At the PBEsol level, La₂NiZnC (P4/mmm, tetragonal) shows a bulk modulus B0 of 88 GPa.

At the PBEsol+D3 level, Sn₂Ge₄Si₃C₃ (Cm, monoclinic) shows a DOS within ~0.4 eV of EF of 0.176 states/eV per atom.

At the HSE06 level, FeSi (P6/mmm) shows a theoretical bandgap energy of 0.00 eV. Experiment gives FeSi (cubic B20, P213) a band gap of 0.07 eV (single crystal, infrared reflectivity).

According to LDA, Li₂HgSnSSe₃ (Cm, monoclinic) (remark: doubtful: it includes the strain energy of another functional's geometry) has a heat of formation of -0.71 eV atom⁻¹.

At the PBEsol level, Rb₂K₂SeS (Pmn2₁, orthorhombic) (-1% biaxial strain in the (010) plane) (remark: without LO-TO splitting) shows a top zone-centre optical mode of 189 cm⁻¹.

At the PBEsol level, Sc₂C (Pnnm, orthorhombic) shows a DOS within ~0.2 eV of EF of 1.114 states/eV per atom, a direction-averaged ωp of 1.582 eV and a direction-averaged ρλ of 26.22 10⁻¹⁶ Ω m².

According to r²SCAN, SnS₂ (I4/mcm, tetragonal) has a DOS within ~0.4 eV of EF of 0.047 states/eV per atom.

At the Tersoff (force field) level, wurtzite GaN (P63mc) (+3% shear strain between [0001] and [1-100]) shows a strain energy of 2.624 meV per atom and a shear stress of 2.474 GPa.

According to TASK, YSc2GaN4 (Pmmm) (remark: doubtful) has a me* of 0.32 m₀.

At the WC level, In₂Se (P-3m1, trigonal) (on the lattice of In2Te) shows a DOS within ~0.2 eV of EF of 0.222 states/eV per atom.

At the vdW-DF2 level, SnZnSe2 (P63mc) shows a harmonic average of the effective mass of holes over crystal directions of 0.530 m₀.

At the HSE06 level, ordered Sn₀.₁₂₅Si₀.₃₇₅Ge₀.₅ (P3m1, trigonal) shows a volume per atom of 23.1 A^3/atom.